Simulation summary

Q: What does r2SCAN+rVV10 give for As8 Sb1 Si2 Te6 Y1 (P3)?
A: The volume is 31 Å³/atom.

Task: estimate the r2SCAN result for Ga2 Ge1 Mg1 P4 (I-42m).
Answer: volume 21 Å³/atom

Q: What does r2SCAN give for Ba7 Hf8 K1 N16 (R-3m)?
A: The volume is 15 Å³/atom.

Task: estimate the PBEsol result for C38 Mo41 (Imm2).
Answer: volume 10 Å³/atom

Q: What does HSE06 give for Cu2 Sc1 Se2 Te2 Y1 (R3m)?
A: The volume is 25 Å³/atom.

Q: What does r2SCAN give for In3 Tm5 (P63/mcm)?
A: The volume is 28 Å³/atom.

Q: What does r2SCAN give for Be2 La1 Pt3 (Imm2)?
A: The volume is 16 Å³/atom.

Q: What does r2SCAN give for TmNb3MoS8 (P63/mmc)?
A: The volume is 19 Å³/atom.

Task: estimate the r2SCAN+rVV10 result for Be3 Cd1 S4 (P21).
Answer: volume 16 Å³/atom

Task: estimate the r2SCAN result for N4 Sc2 Sr3 (C2/c).
Answer: volume 18 Å³/atom

Task: estimate the HSE06 result for Hf1 O6 Ta1 Y1 (P212121).
Answer: volume 12 Å³/atom

Q: What does r2SCAN give for Hf1 I1 N1 (R-3m)?
A: The volume is 21 Å³/atom.

Q: What does r2SCAN give for Bi3 Ga1 O6 (Cmc21)?
A: The volume is 15 Å³/atom.

Q: What does r2SCAN give for Ca1 Ni4 Si4 Y1 (P4mm)?
A: The volume is 15 Å³/atom.

Q: What does PBEsol give for Cs1 Cu1 S7 Te1 (P21)?
A: The volume is 29 Å³/atom.

Task: estimate the r2SCAN result for Ca1 Ge4 (P-3m1).
Answer: volume 24 Å³/atom

Q: What does r2SCAN give for Ge1 Os1 Re3 V3 (R-3m)?
A: The volume is 14 Å³/atom.

Q: What does r2SCAN give for Ti10Si3B17 (Cmcm)?
A: The volume is 9 Å³/atom.

Task: estimate the r2SCAN result for B1 Bi2 Hf2 (R-3m).
Answer: volume 24 Å³/atom

Task: estimate the r2SCAN result for Al3 H1 O5 (P1).
Answer: volume 8 Å³/atom

Task: estimate the r2SCAN+rVV10 result for Ga1 Mg2 N4 Sb1 (P2/c).
Answer: volume 10 Å³/atom

Q: What does r2SCAN+U give for Ba1 Cr10 O15 (Cmce)?
A: The volume is 11 Å³/atom.
In the lab, it shows a volume of 10.51 Å³/atom (diffraction).

Q: What does r2SCAN+rVV10 give for K2 Se22 Zn21 (Pm)?
A: The volume is 23 Å³/atom.

Q: What does r2SCAN give for Bi7 I1 La7 O32 Y1 (P1)?
A: The volume is 15 Å³/atom.